{"compound": "tetragonal ScHfCu₄", "space_group": "P4/mmm", "method": "AM05", "E_form [eV atom⁻¹]": -0.2}
{"compound": "orthorhombic BaSr₃SnGe₃", "space_group": "Pmm2", "method": "r2SCAN+SOC", "E_form [eV atom⁻¹]": -0.7}
{"compound": "cubic ZnSe", "system": "(110) in-plane biaxial strain of +2%, no out-of-plane cell relaxation", "method": "revPBE0", "calculated band gap Eg [eV]": 2.9, "experimental value": "unstrained ZnSe (zincblende, F-43m): band gap 2.7 eV (298 K)"}
{"compound": "Co2N", "space_group": "Pnnm", "system": "+3.6% shear strain between [010] and [100]", "method": "DFT-PBEsol", "softest optical mode frequency at q = 0 (negative if unstable) [cm⁻¹]": 110.5}
{"compound": "tetragonal LaRh₂B₂C", "space_group": "I4/mmm", "method": "hybrid DFT (HSE06)", "remark": "without LO-TO splitting", "ω_max(Γ) [cm⁻¹]": 1234}
{"compound": "orthorhombic VWRhPd", "space_group": "Pmmm", "method": "hybrid DFT (HSE06)", "E_form [eV atom⁻¹]": -0.2}
{"compound": "cubic PtAlSn", "space_group": "F-43m", "method": "hybrid DFT (HSE06)", "mean atomic volume [A^3/atom]": 19}
{"compound": "orthorhombic SrAl₂O₄", "space_group": "Ama2", "method": "MS1", "mean atomic volume [A^3/atom]": 14, "experimental value": "SrAl2O4 (P21): volume 13.71 Å³/atom (diffraction)"}
{"compound": "monoclinic K₂CaI₄", "space_group": "C2/m", "method": "SevenNet-l3i5+D3(BJ) (machine-learned potential)", "remark": "doubtful: it relaxed to a cell whose proportions differ from the given one's by over 8%", "Hill shear modulus [GPa]": 7.12, "E_VRH [GPa]": 18.29, "highest Gamma-point phonon wavenumber of the calculated cell [cm⁻¹]": 175.5, "Poisson's ratio (Hill)": 0.284, "longitudinal sound velocity vl (polycrystalline) [km s⁻¹]": 2.525, "aggregate shear-wave velocity VS [km s⁻¹]": 1.386}
{"compound": "orthorhombic CsMgAuTe₂", "space_group": "Cmme", "method": "AM05", "remark": "doubtful", "hole effective mass (harmonic mean over directions) [m_0]": 0.850}
{"compound": "BeCd5S4Se2", "space_group": "Cm", "method": "hybrid DFT (HSE06)", "calculated band gap Eg [eV]": 2.1}
{"compound": "RbKZnSn", "space_group": "P21/m", "method": "DFT (r2SCAN)", "softest optical mode frequency at q = 0 (negative if unstable) [cm⁻¹]": 43.95}